formula; symmetry; case; measured; theory; energy of formation [eV per atom]
Os₂KO₆; P4/mmm; -; -; r2SCAN; -1.24
Ba7NbSi2N9; P21/m; -; -; r2SCAN; -1.10
Ag2RuNbO6; C2; -; -; HSE06; -1.28
TbTe₃ (terbium tritelluride); Cmcm; -; formation enthalpy -386.7 kJ/mol, or -1.002 eV/atom (powder, 298 K, EMF of concentration cells); r²SCAN+rVV10; -1.10
ordered CuI₀.₅Br₀.₅; I4̄2d; -; -; r²SCAN+rVV10; -0.23
CaBeC₂O₆; C2; -; -; HSE06; -2.13
HgBO₂; P2₁/c; -; -; r²SCAN+rVV10; -1.73
Cu₄Rb₄Br₇Cl₄; P4/mmm; non-spin-polarized; -; r²SCAN+rVV10; -1.21
Ti₂CaO₄; Cmcm; -; -; PBE; -2.94
NbMoO5Cl; Pm; -; -; r²SCAN+rVV10; -2.28
ThNi8BeSi4; I4/mcm; -; -; PBEsol; -0.71
AgCs₃Cl₄; I4̄3m; -; -; r2SCAN; -1.82
SnTl₃SbSe₄; Cm; -; -; r²SCAN+rVV10; -0.37
CdSiN₂; I4̄2d; -; -; HSEsol; -0.71
Al₅Ni₂Ce; Immm; -; -; PBE; -0.57
ordered CrCo₂Ge₀.₅Si₀.₅; P4/mmm; -; -; PBE; -0.21
Al₂FeHf₆; P6̄2m; -; -; r2SCAN; -0.26
HfAs₂O₆F₂; P3̄; non-spin-polarized; -; r²SCAN+rVV10; -2.25
CsAg3O2; P-3m1; -; -; r²SCAN+rVV10; -0.45
VSe₄; C2/c; -; -; r²SCAN+rVV10; -0.47
RhAgP₂Se₆; P3̄1c; -; -; r²SCAN+rVV10; -0.26
NdRbTe₄; P4/nbm; -; -; r2SCAN; -1.15
Li2ThMn4Ge4; I4/mmm; -; -; r2SCAN; -0.40
Ru₂SrO₆; P3̄1m; -; -; HSE06; -1.50